First-principles data

| Formula | Symmetry | System | Functional | Remark | Result | lab value |
|---|---|---|---|---|---|---|
| NiCo2B | Pnma | - | optB88-vdW | - | DOS within ~0.4 eV of E_F 1.046 states/eV per atom; electron spin polarization in an energy window around E_F -49.24 %; largest atomic spin magnetic moment 1.069 Bohr magnetons | - |
| TaNbC2 | R-3m | - | DFT-PBE | - | atomic volume 11.1 A^3/atom | - |
| BiKO6Ti2 | P4/mmm | at 10 GPa | GW (G₀W₀@PBEsol) | - | computed minimum vertical band gap 3.883 eV | K0.5Bi0.5TiO3 (alloy, P4mm) at ambient pressure: optical gap = 3.01 eV (ceramic, direct-gap Tauc plot, UV-visible Tauc plot) |
| silica | C2/c | - | DFT-PBEsol | - | shortest Si–neighbor distance in the first coordination shell 1.610 Å; maximum distance from Si to its first-shell neighbors 1.622 Å | - |
| ThCr2Si2-type As2LaNi2 | - | - | DFT-r2SCAN | - | atomic volume 17.2 A^3/atom | - |
| Al2Mo3Nb3 | R32 | -2% (0001) biaxial strain | DFT-PBEsol | - | cell length a 6.980 Å; c 8.857 Å; mass density 8.273 g/cm^3; avg. NN distance r_NN 2.563 Å; shortest Mo–neighbor distance in the first coordination shell 2.498 Å; maximum distance from Mo to its first-shell neighbors 3.127 Å | - |
| AlW3 | Fm-3m | - | LAK | - | computed energy band gap 0.00 eV | - |
| Bi4GeSnTe8 | C2/m | - | r²SCAN+rVV10 | - | DOS within ~0.4 eV of E_F 0.416 states/eV per atom | - |
| FeCoPt | P3m1 | - | DFT-PBEsol | - | atomic volume 12.6 A^3/atom | - |
| Cu2PN2Br | P-6m2 | - | DFT (LDA) | - | DOS within ~0.2 eV of E_F 0.261 states/eV per atom | - |
| AlIn | Pm-3m | - | MACE-MPA-0 (machine-learned potential) | - | atomic volume 21.9 A^3/atom | - |
| Nb2CrN3 | Immm | - | DFT-PBE | - | DOS within ~0.2 eV of E_F 0.523 states/eV per atom; electron spin polarization in an energy window around E_F 38.30 %; largest atomic spin magnetic moment 2.556 Bohr magnetons | - |
| Al2CaO6Pb | P4/mmm | - | MACE-MPA-0 (machine-learned potential) | - | Hill-averaged shear modulus G_H 61.10 GPa; E_VRH 158.4 GPa; second-order elastic constant C11 204.8 GPa; second-order elastic constant C12 93.81 GPa; second-order elastic constant C13 91.07 GPa; second-order elastic constant C33 203.9 GPa | - |
| BiLa2Sb3 | Aem2 | -3% biaxial strain parallel to (001), zero out-of-plane strain | DFT-PBEsol | doubtful | DOS within ~0.4 eV of E_F 0.421 states/eV per atom; strain energy 24.23 meV per atom | - |
| AlIn3 | P4/mmm | - | DFT-PBEsol | - | lowest optical phonon frequency at Γ (imaginary shown as negative) 37.74 cm⁻¹ | - |
| indium oxide | Pnma | - | DFT-PBE | - | E − E(Ia-3) 225.8 meV per atom | - |
| Au3Sn | Fm-3m | on the lattice of Au3Pb | PET-OMat-S (machine-learned potential) | - | lowest optical phonon frequency at Γ (imaginary shown as negative) 54.40 cm⁻¹ | - |
| GaIn3Se4 | Cmmm | - | DFT-r2SCAN | - | cell length a 8.215 Å; lattice parameter b 11.64 Å; c 4.086 Å; mass density 6.205 g/cm^3; avg. NN distance r_NN 2.874 Å; shortest Ga–neighbor distance in the first coordination shell 2.950 Å | - |
| cadmium indium selenide | P-42m | +1% biaxial strain parallel to (001), zero out-of-plane strain | MACE-MPA-0 (machine-learned potential) | - | strain energy 1.249 meV per atom; average in-plane normal stress (+ tensile, − compressive) 0.640 GPa | - |
| S3SeZn4 | P3m1 | +2% uniaxial strain parallel to [11-20] | DFT-PBE | - | computed minimum vertical band gap 1.590 eV | - |
| AlCo8Ta3 | C2/m | - | PET-OMat-S (machine-learned potential) | - | Hill-averaged shear modulus G_H 104.7 GPa; E_VRH 270.8 GPa; VRH Poisson's ratio 0.293; longitudinal sound velocity v_l (polycrystalline) 5.531 km s⁻¹; v_t (polycrystal) 2.992 km s⁻¹; θ_D from elastic constants 430.4 K | - |
| SSeZn2 | P3m1 | - | DFT-r2SCAN | - | computed minimum vertical band gap 2.088 eV | - |
| MgO2Zn | P-4m2 | -1% (001) biaxial strain | DFT-PBE | - | computed minimum vertical band gap 1.887 eV | MgO2Zn (alloy, P63mc): band gap = 4.5 eV (film) |
| Zn5Se4Te | I-4m2 | - | SevenNet-0 (machine-learned potential) | - | atomic volume 24.8 A^3/atom | - |